Calculated properties

Within DD-RSH-CAM with spin-orbit coupling, γ-NaAsSe$_2$ (#7) is found to have a calculated VBM–CBM gap of 2.10 eV. Experiment gives NaAsSe2 (Pc) a band gap of 1.87 eV (gamma, monoclinic Pc, powder, 300 K, diffuse reflectance).
scandium carbodiimide (#167) was studied in DD-r2SCANH, where its calculated VBM–CBM gap equals 5.51 eV.